DFT results

Task: estimate the PBEsol result for diaboleite (H<sub>4</sub>Pb<sub>2</sub>CuO<sub>4</sub>Cl<sub>2</sub>).
Answer: energy of formation -1.1 eV/atom

Q: What does HSE06 give for a (110)-oriented orthorhombic KNaLi<sub>2</sub>Te<sub>2</sub> surface in Pmma, no. 51 (slab thickness = 7.0 Å)?
A: The calculated band gap is 2.5 eV.

Q: What does PBE give for the (100) surface of TiVO4 in I-4m2 (5.7 Å film)?
A: The net moment is 0.1 μB/atom.

Task: estimate the PBE result for a (11-20)-oriented rhombohedral ordered Ga<sub>0.25</sub>Al<sub>0.75</sub>Sb surface in R3m, no. 160 (slab thickness = 6.6 Å).
Answer: electron affinity 4.8 eV

Task: estimate the r2SCAN result for orthorhombic Al<sub>2</sub>In<sub>2</sub>PAs<sub>2</sub>Sb in Cmmm, no. 65.
Answer: density 5.656 g/cm³, mean distance to the nearest neighbour 2.714 Å, lattice constant a 7.981 Å, lattice constant b 11.08 Å, lattice constant c 3.892 Å and mean distance from In to its 6 nearest neighbours 2.785 Å

Task: estimate the PBE result for an Au<sub>Pt</sub> center in orthorhombic PtSi (sublattice concentration 1/16).
Answer: density of states within about 0.4 eV of the Fermi level 0.272 states/eV per atom

Q: What does PBEsol give for a (010)-oriented orthorhombic VGeSn surface in Fdd2, no. 43 (slab thickness = 9.0 Å)?
A: The surface energy is 1.2 J/m2.

Q: What does r2SCAN give for a Vac<sub>C</sub><sup>0</sup> center (next to 2 Mo, 3 Ta and 1 W) in orthorhombic Ta<sub>2</sub>WMoC<sub>4</sub> in Amm2, no. 38 (cell size N<sub>atoms</sub> = 24)?
A: The density of states within about 0.4 eV of the Fermi level is 0.455 states/eV per atom.

Q: What does PBEsol give for a (010)-oriented orthorhombic TiNbSi<sub>4</sub> surface in Amm2, no. 38 (slab thickness = 3.5 Å)?
A: The surface energy is 2.3 J/m2.

Q: What does PBEsol give for a neutral C vacancy (next to 1 Mo and 3 Si) in MoSiC2 in P63mc (32-atom cell)?
A: The mean outward shift of the defect site's first shell of neighbours is -0.175 Å and the largest shift of a host atom is 0.425 Å.

Q: What does PBE give for a (11-20)-oriented trigonal Al<sub>3</sub>P<sub>2</sub>As surface in P3m1, no. 156 (slab thickness = 5.9 Å)?
A: The calculated band gap is 0.3 eV.

Q: What does SevenNet-l3i5 (machine-learned potential) give for a sheet of alpha-SnO in P4/nmm (1 layer) (remark: doubtful: it includes the strain energy of another functional's geometry)?
A: The energy of formation is -1.3 eV/atom.

Q: What does LDA give for a (010)-oriented orthorhombic ordered Mg<sub>0.5</sub>Zn<sub>0.5</sub>O surface in Pmc2<sub>1</sub>, no. 26 (slab thickness = 16.8 Å)?
A: The ionization energy is 5.5 eV.

Q: What does PBEsol give for a F<sub>O</sub> center in rhombohedral InCu<sub>3</sub>O<sub>2</sub> in R-3m, no. 166 (sublattice concentration 1/8)?
A: The mean distance from the doped site to its 3 nearest neighbours is 2.528 Å and the change in volume per atom is -1.803 %.

Task: estimate the PBEsol result for C54 TiSi2 in Fddd.
Answer: density of states within about 0.2 eV of the Fermi level 0.376 states/eV per atom

Q: What does PBEsol give for a (100)-oriented orthorhombic FeSnAs surface in Pmn2<sub>1</sub>, no. 31 (slab thickness = 7.5 Å) (remark: doubtful)?
A: The calculated band gap is 0.0 eV.

Q: What does PBE give for a (100)-oriented monoclinic Zn<sub>6</sub>SeTe<sub>5</sub> surface in C2, no. 5 (slab thickness = 19.1 Å)?
A: The ionization energy is 5.2 eV.

Task: estimate the PBE+D3(BJ) result for a sheet of YMoSe3 in P3m1 (1 layer).
Answer: energy of formation -0.7 eV/atom

Q: What does PBE give for cubic Cs<sub>6</sub>TeSF<sub>2</sub> in Fm-3m, no. 225?
A: The density is 4.179 g/cm³, the mean distance to the nearest neighbour is 3.154 Å, the lattice constant a is 11.65 Å, the mean distance from Te to its 12 nearest neighbours is 4.119 Å and the mean distance from S to its 12 nearest neighbours is 4.119 Å.

Q: What does PBE give for the (100) surface of FeB-type TiSi in Pnma (9.8 Å film)?
A: The work function is 3.0 eV.

Task: estimate the PBEsol result for BaSr2PbO in P4/mmm.
Answer: volume 29 Å³/atom

Task: estimate the r2SCAN+D3(BJ)-ATM result for rhombohedral MgZn<sub>3</sub>SnSiO<sub>8</sub> in R3m, no. 160 (remark: doubtful).
Answer: hole mass (harmonic mean over directions) 1.366 m_e

Task: estimate the r2SCAN result for a Ge<sub>Si</sub><sup>0</sup> center (next to 4 C) in trigonal GeSi<sub>2</sub>C<sub>2</sub>Sn in P3m1, no. 156 (24 atoms per supercell, pure elements as reference).
Answer: defect formation energy 0.7 eV

Q: What does PBEsol give for a (11-20)-oriented trigonal Zn<sub>3</sub>SeTe<sub>2</sub> surface in P3m1, no. 156 (slab thickness = 6.3 Å)?
A: The mean distance to the nearest neighbour is 2.494 Å, the distance between the film's outermost nuclei is 4.694 Å and the shortest distance between two atoms is 2.382 Å.

Task: estimate the PW91 result for a Vac<sub>In</sub><sup>0</sup> center in cubic ordered In<sub>0.75</sub>Ga<sub>0.25</sub>As in P-43m, no. 215 (cell size N<sub>atoms</sub> = 32) (remark: doubtful).
Answer: net spin moment of the cell 0.002 μB and largest spin moment on one atom 0.000 μB

Task: estimate the PBEsol result for a (10-10)-oriented rhombohedral MgAg surface in R-3m, no. 166 (slab thickness = 4.3 Å).
Answer: work function 3.8 eV

Q: What does PBE+D3(BJ) give for a 2D slab of monoclinic ZrSnSe<sub>4</sub> in P2/m, no. 10 (2-layer slab)?
A: The mean distance to the nearest neighbour is 2.693 Å, the height between the outermost atoms is 9.311 Å and the mean spacing of the layers is 6.099 Å.

Q: What does PET-MAD-S 1.6 (machine-learned potential) give for a (11-20)-oriented trigonal Co<sub>2</sub>NiSi<sub>6</sub> surface in P-3m1, no. 164 (slab thickness = 5.6 Å)?
A: The surface energy is 1.8 J/m2.

Task: estimate the PBE result for cubic Ba<sub>2</sub>ZrTiO<sub>6</sub> in Fm-3m, no. 225.
Answer: calculated band gap 2.2 eV
In the lab, Ba2ZrTiO6 (alloy, Pm-3m) shows a band gap of 3.3 eV (diffuse reflectance).

Task: estimate the MACE-MPA-0 (machine-learned potential) result for a Vac<sub>Bi</sub><sup>0</sup> center in a sheet of BiInBr<sub>6</sub> (+2.4% in-plane biaxial strain, 32-atom supercell, referenced to the pure elements).
Answer: defect formation energy 4.3 eV

Q: What does PBEsol give for a (11-20)-oriented L11 NiCu surface (slab thickness = 8.6 Å) (remark: doubtful)?
A: The spin polarisation near the Fermi level is -38.82 %.

Q: What does PBE+D3 give for a neutral Zn vacancy in ZnAl2Se4 in I-4 (35-atom cell)?
A: The net spin moment of the cell is 2 μB and the largest spin moment on one atom is 0.220 μB.